Q: What does PET-MAD-S 1.6 (machine-learned potential) give for Mg₂Ir₂Al [#71]?
A: The volume per atom is 17 Å³ per atom.

Q: What does r2SCAN meta-GGA give for Pd₂AuSn₄ [#12]?
A: The volume per atom is 22 Å³ per atom.

Task: estimate the PET-MAD-S 1.6 (machine-learned potential) result for ordered In₀.₂₅Ga₀.₇₅As₀.₂₅Sb₀.₇₅ [#8].
Answer: volume per atom 24 Å³ per atom

Q: What does HSE06 hybrid DFT give for Ba5Bi2O2 [C2/m]?
A: The volume per atom is 35 Å³ per atom.

Task: estimate the r2SCAN meta-GGA result for W₂NbGe₂Si₄ [#42].
Answer: volume per atom 14 Å³ per atom

Task: estimate the PET-MAD-S 1.6 (machine-learned potential) result for RbCuZnS₂ [#67].
Answer: volume per atom 23 Å³ per atom

Q: What does HSE06 hybrid DFT give for ZrCoGe [Cmc21] (remark: doubtful: the cell isn't fully relaxed)?
A: The volume per atom is 15 Å³ per atom.

Q: What does GGA-PBEsol give for Pd5PtGe8 [P2/m]?
A: The volume per atom is 17 Å³ per atom.

Task: estimate the EAM (force field) result for Ag₃Cu₂Al₃ [#160].
Answer: volume per atom 16 Å³ per atom

Task: estimate the SevenNet-l3i5+D3(BJ) (machine-learned potential) result for low-cristobalite beryllium difluoride.
Answer: volume per atom 11 Å³ per atom
When BeF2 (P6222) is measured, the volume is 12.43 Å³/atom (diffraction).

Q: What does PET-MAD-S 1.6 (machine-learned potential) give for Pd₃As₂ [#72]?
A: The volume per atom is 17 Å³ per atom.

Q: What does r2SCAN+rVV10 give for CuPS [Pnma]?
A: The volume per atom is 17 Å³ per atom.

Q: What does vdW-DF-C09 give for TaVMo₂O₁₁ [#160]?
A: The volume per atom is 14 Å³ per atom.

Q: What does r2SCAN meta-GGA give for ordered Ga₀.₄Al₀.₆N [#12]?
A: The volume per atom is 9 Å³ per atom.

Task: estimate the SevenNet-l3i5 (machine-learned potential) result for Ni₃Ag₃Au₂In₁₆ [#23].
Answer: volume per atom 22 Å³ per atom

Q: What does HSE06 hybrid DFT give for MgCd₃Zn₂Te₂S₄ [#8]?
A: The volume per atom is 26 Å³ per atom.